* TlPb2BiAsF5 (P3m1): HSE06 with spin-orbit coupling linear spin-splitting coefficient at the conduction band minimum (HSE06) 2.42 eV Å, overall weight of one spin axis in the CB-edge spin texture with the HSE06 hybrid functional 50 %, Eg^dir − Eg (HSE06+SOC) 0.00 eV, HSE06-calculated overall uniaxial share of spin polarisation at the valence band edge 50 %, valley splitting at the valence band maximum (HSE06) 0.000 meV, proportion of Rashba-type spin texture at the CB edge calculated with HSE06 100 %
* PaMgCAs (P4/nmm): DFT-r2SCAN shear modulus μ 41 GPa, elastic modulus (E) 105 GPa
* Al2CuAgSe4 (#121): strained cells' levels (r²SCAN, without spin-orbit coupling) deformation potential Ξ of the conduction band 5.6 eV
* Co3Mn2VGe3 (#46), (121)-oriented surface: DFT-r2SCAN surface energy per unit area 1.87 J m-2
* trifluorosulfonium tetrafluoroborate ((SF3)(BF4)) (#36): r²SCAN+rVV10 volumetric mass density 2.20 g/cm3, energy above the convex hull of competing phases 19 meV/atom, atomization energy per atom 4.10 eV/atom
* V2Ba3S8 (#220), temperature: 300: Boltzmann equation in PET-MAD, on a structure that the potential relaxed and DFT didn't orientationally averaged κph at T = 300 K from the BTE with MLIP force constants 0.35 W/(m·K), lattice contribution to the thermal conductivity at 300 K, maximum over all directions (Boltzmann transport, machine-learnt potential) 0.35 W/(m·K), phonon thermal conductivity κph in the direction where it is lowest, from the Boltzmann equation with an ML potential at 300 K 0.35 W/(m·K), κL,max/κL,min at 300 K (MLIP, BTE) 1.00, directionally averaged lattice thermal conductivity κL of the isotopically pure crystal at 300 K from the phonon BTE with an ML potential 0.36 W/(m·K), avg. phonon linewidth/frequency (300 K, BTE, ML potential) 4.85 %
* ordered Cd0.5Zn0.5O (#26), (010)-oriented surface: DFT-r2SCAN ionization energy 5.57 eV
* silver diphosphide (AgP2) (#14): r²SCAN+rVV10 average volume per atom 19.0 Å³/atom
* LiSrP (P63/mmc): DFT-r2SCAN ion-clamped dielectric constant 6.97
* GaZnLi2 (#216), (110)-oriented surface: DFT-r2SCAN surface energy per unit area 0.94 J m-2
* Zr3TiO4S4 (R3): DFT-r2SCAN average volume per atom 15.0 Å³/atom
* AlMnBaF7 (#15), (310)-oriented surface: r²SCAN+U ionization energy 6.71 eV
* NaAsS2 (#15), temperature: 300: Boltzmann equation in PET-MAD, on a structure that the potential relaxed and DFT didn't orientationally averaged κph at T = 300 K from the BTE with MLIP force constants 0.71 W/(m·K), lattice contribution to the thermal conductivity at 300 K, maximum over all directions (Boltzmann transport, machine-learnt potential) 0.77 W/(m·K), phonon thermal conductivity κph in the direction where it is lowest, from the Boltzmann equation with an ML potential at 300 K 0.62 W/(m·K), κL,max/κL,min at 300 K (MLIP, BTE) 1.25, directionally averaged lattice thermal conductivity κL of the isotopically pure crystal at 300 K from the phonon BTE with an ML potential 0.71 W/(m·K), avg. phonon linewidth/frequency (300 K, BTE, ML potential) 4.72 %
* Na12Sr2CaC9N18 (#164): DFT-r2SCAN volumetric mass density 2.39 g/cm3, energy above the convex hull of competing phases 16 meV/atom, atomization energy per atom 4.82 eV/atom
* InSbO3 (#62): r²SCAN+rVV10 formation enthalpy -1.57 eV/atom
* Tl4TiSnO6 (Pmn21): r²SCAN+U formation enthalpy -1.68 eV/atom
* silicon phosphide (SiP) (#194): r²SCAN+rVV10 calculated minimum direct band gap 1.87 eV [experiment: SiP (Cmc21): band gap = 1.71 eV]
* AlPd4Zn14LiO20 (#111), temperature: 300, grain: 20: DFT-r2SCAN lattice thermal conductivity along the most conductive direction at 300 K (BTE, r2SCAN) 20.55 W/(m·K), average lattice thermal conductivity κL at 300 K without isotope scattering (Boltzmann transport equation, r2SCAN) 18.41 W/(m·K), r2SCAN BTE 4ph share of heat-carrying phonon scattering at T = 300 K 9.6 %, phonon mean-free-path at a normalised accumulated thermal conductivity of 0.5 at 300 K (Peierls–Boltzmann equation, r²SCAN) 64.2 nm, r2SCAN phonon thermal conductivity in the a direction at 300 K from Boltzmann transport theory 20.55 W/(m·K), κL along b at 300 K (r2SCAN, phonon BTE) 20.55 W/(m·K)
* ScLuTe2 (#164): r²SCAN+rVV10 magnetic moment per atom 0.00 μ_B/atom
* ZnCdMg30O32 (#123): DFT-r2SCAN volumetric mass density 3.90 g/cm3, energy above the convex hull of competing phases 17 meV/atom, atomization energy per atom 5.12 eV/atom
* Ti3N (R-3c), (01-12) surface: DFT-r2SCAN work function Φ 3.88 eV
* ordered Ga0.75Al0.25P (#121), (110)-oriented surface: DFT-r2SCAN surface energy per unit area 0.95 J m-2
* Mo4Ga3Al17 (R32): DFT-r2SCAN shear modulus μ 94 GPa, elastic modulus (E) 227 GPa
* RbTeO3 (C2/c): DFT-r2SCAN bulk elastic modulus 61 GPa